Calculated properties

[HSE06+D3(BJ)] SnP (R-3m) (remark: doubtful): calculated Eg^dir = 0.627 eV
[DD-r²SCANH] LiNbO3-type MgTiO3, ε_[11-20] = +1%, uniaxial: calculated Eg^dir = 6.022 eV; vs experimental value: unstrained MgTiO3 (R-3): band gap 3.7 eV (298 K)
[r2SCAN] Ge3Si5 (P-4m2), +2.4% biaxial strain in the (110) plane: calculated Eg^dir = 0.785 eV
[HSE06] monoclinic Zn2PCl2 (C2/m), with the lattice vectors of Hg2PCl2: calculated Eg^dir = 3.207 eV
[TASK] tetragonal Cs2PbCl3I (I4mm): calculated Eg^dir = 4.005 eV
[HSE12+SOC] CdZn3Te4 (P-4m2): calculated Eg^dir = 1.902 eV
[PBEsol+U] triclinic Mg2Zn3CdS2Se4 (P1), biaxially strained by -1.5% in the (100) plane: calculated Eg^dir = 1.857 eV
[DD-RSH-CAM] trigonal Hf2TiS6 (P-3m1): calculated Eg^dir = 1.754 eV
[HSE06] tetragonal BeCN2 (I-4m2): calculated Eg^dir = 5.591 eV
[vdW-DF2] trigonal CsLaSe2 (P-3m1): calculated Eg^dir = 2.319 eV
[PBE0] GaAl3AsSb3 (Amm2), at 2 GPa: calculated Eg^dir = 1.254 eV
[LDA] herzenbergite (SnS), biaxially strained by -1.5% in the (001) plane: calculated Eg^dir = 0.657 eV; vs experimental value: unstrained SnS (alpha-SnS, orthorhombic Pnma): smallest direct gap 1.3 eV (single crystal, 300 K, spectroscopic ellipsometry)
[HSE03] BeGeN2 (I-42d), +1.6% biaxial strain in the (001) plane: calculated Eg^dir = 4.102 eV; vs experimental value: unstrained BeGeN2 (Pmc21): band gap 4.9 eV (powder, diffuse reflectance)
[DD-r²SCANH] tetragonal BeHgZn2Te4 (P-4m2): calculated Eg^dir = 1.905 eV
[HSE12s] tetragonal ordered Mg0.5Zn0.5S (I-42d): calculated Eg^dir = 4.060 eV
[HSE06] BaSrSnO4 (Cmcm): calculated Eg^dir = 4.493 eV